DFT results

At the PET-OMat-S (machine-learned potential) level, LaNi2Ga5 [Immm] shows a volume per atom of 17 Å3/atom.

As measured, KTlCl4 (I41/a) has a volume of 30.33 Å³/atom (diffraction). At the PBEsol level, KTlCl4 [I41/a] shows a volume per atom of 30 Å3/atom.

According to HISS, PtAg8 [I4/mmm] has a volume per atom of 17 Å3/atom.

According to PBEsol, V3Si5Ge [C2] has a volume per atom of 13 Å3/atom.

At the rVV10 level, BiTe2 [C2/m] shows a volume per atom of 36 Å3/atom.

At the HSE06 level, BaMn2Bi2 [P21/m] (remark: not the ground state; doubtful: it relaxed to a cell whose proportions differ from the given one's by over 8%) shows a volume per atom of 32 Å3/atom.

According to r2SCAN, LaScCu4 [P6/mmm] has a volume per atom of 18 Å3/atom.

According to PBEsol, NbPtGe [Pnma] has a volume per atom of 16 Å3/atom.

At the HSE06 level, Cs3Ag2Cl3Br2 [I4/mmm] shows a volume per atom of 38 Å3/atom.

At the MACE-MPA-0 (machine-learned potential) level, FeSc2SiGe [Imm2] shows a volume per atom of 17 Å3/atom.

In experiments on Ti3Al (P63/mmc), the volume is 16.72 Å³/atom (300 K, diffraction). At the r2SCAN+D3(BJ)-ATM level, Ti3Al [P63/mmc] shows a volume per atom of 16 Å3/atom.

According to r2SCAN+SOC, TaNbMo2 [P4/mmm] has a volume per atom of 17 Å3/atom.

At the mBEEF level, Ni3RhAl8 [Pm-3m] shows a volume per atom of 15 Å3/atom.

At the EAM (force field) level, WCo2Ni [I-4m2] shows a volume per atom of 12 Å3/atom.

At the r2SCAN level, CoGa2Al6 [P-62m] shows a volume per atom of 16 Å3/atom.

According to SevenNet-l3i5+D3(BJ) (machine-learned potential), SrBi2O4 [R-3m] has a volume per atom of 19 Å3/atom.